{"formula": "NbMoS3Se", "sg": "P3m1", "xc": "GFN1-xTB (tight binding)", "remark": "without LO-TO splitting", "top zone-centre optical mode [cm^-1]": 390}
{"formula": "H2MnO2", "case": "2D sheet, biaxial in-plane strain ε = +2%", "xc": "DFT (r2SCAN)", "remark": "without LO-TO splitting", "top zone-centre optical mode [cm^-1]": 3843}
{"formula": "SrGa2", "sg": "P6/mmm", "case": "under uniaxial strain of -3% in the [1-100] direction", "xc": "PET-MAD-S 1.6 (machine-learned potential)", "remark": "without LO-TO splitting", "top zone-centre optical mode [cm^-1]": 244}
{"formula": "HfPbO4", "sg": "P-4m2", "xc": "DFT-PBE", "remark": "without LO-TO splitting", "top zone-centre optical mode [cm^-1]": 607}
{"formula": "beta-tin Si", "sg": "I41/amd", "xc": "GFN1-xTB (tight binding)", "remark": "without LO-TO splitting", "top zone-centre optical mode [cm^-1]": 298, "experiment": "Si (diamond cubic, Fd-3m): highest zone-centre phonon = 520 cm⁻¹ (single crystal, micro-Raman)"}
{"formula": "Cu3PS4", "sg": "Pm", "xc": "PET-OMAD-S (machine-learned potential)", "remark": "without LO-TO splitting", "top zone-centre optical mode [cm^-1]": 449, "experiment": "Cu3PS4 (Pmn21): highest zone-centre phonon = 539 cm⁻¹ (298 K, A' mode, IR and Raman)"}
{"formula": "ZrPtS4", "sg": "P2/m", "xc": "PET-OMAD-S+D3(BJ) (machine-learned potential)", "remark": "without LO-TO splitting", "top zone-centre optical mode [cm^-1]": 352}
{"formula": "MoNi", "sg": "P4/mmm", "case": "ε_biax = +0.8% in the (001) plane", "xc": "MACE-MPA-0 (machine-learned potential)", "remark": "without LO-TO splitting", "top zone-centre optical mode [cm^-1]": 195}
{"formula": "Cd4HgSe2Te3", "sg": "Imm2", "xc": "Stillinger-Weber (force field)", "remark": "without LO-TO splitting", "top zone-centre optical mode [cm^-1]": 248}
{"formula": "SiNb3C2N2", "sg": "P-6m2", "xc": "DFT-PBE", "remark": "without LO-TO splitting", "top zone-centre optical mode [cm^-1]": 704}
{"formula": "Sr2HgGa2O6", "sg": "R-3m", "xc": "MACE-MPA-0 (machine-learned potential)", "remark": "without LO-TO splitting", "top zone-centre optical mode [cm^-1]": 706}
{"formula": "HT-LiCoO2", "case": "under uniaxial strain of +0.5% in the [0001] direction", "xc": "DFT-PBE", "remark": "without LO-TO splitting", "top zone-centre optical mode [cm^-1]": 567, "experiment": "unstrained LiCoO2 (rhombohedral layered, R-3m): highest zone-centre phonon = 595 cm⁻¹ (Raman spectroscopy)"}